Calculated properties

| Compound | Symmetry | Case | experiment | Theory | Remark | Result |
|---|---|---|---|---|---|---|
| D022 VPt3 | I4/mmm | -3% uniaxial strain along [110] | unstrained VPt3 (I4/mmm): volume 14.58 Å³/atom (diffraction) | DFT (PBEsol) | - | volume per atom 14.2 A^3/atom |
| SnSO4 | - | sheet, -1% biaxial strain in its plane | - | HSE06@PBE | - | calculated band gap 5.48 eV |
| NbPb2C2Sn | Imm2, #44 | under 3 GPa | - | DFT (r2SCAN) | - | density of electronic states g(E) within roughly 0.2 eV on either side of the Fermi level 0.649 states/eV per atom |
| InGaAlSb3 | P3m1, #156 | - | - | DFT (PBEsol) | - | lowest optical phonon frequency at Γ (imaginary shown as negative) 32.65 1/cm |
| Rb2ScTa2O8 | P4/mmm | - | - | MACE-MPA-0 (machine-learned potential) | without LO-TO splitting | maximum zone-center phonon frequency (no LO-TO splitting) 841 1/cm |
| GeBi4Te7 | P-3m1, #164 | +6.75% [11-20]/[1-100] shear strain | unstrained GeBi4Te7 (P-3m1): band gap 0.21 eV (electrical resistivity) | hybrid DFT (HSE06) | doubtful: the step to a band edge, which was taken from another method's bands, may not hold here | calculated band gap 0.42 eV |
| WMoS2Te2 | - | two-dimensional crystal, isotropic in-plane strain of +2% | - | DFT (PBEsol) | - | ionisation energy 5.18 eV |
| LuScAuGa | F-43m | - | - | DFT (r2SCAN) | - | density of electronic states g(E) within roughly 0.2 eV on either side of the Fermi level 0.488 states/eV per atom; average Fermi velocity 4.962 10⁵ m/s |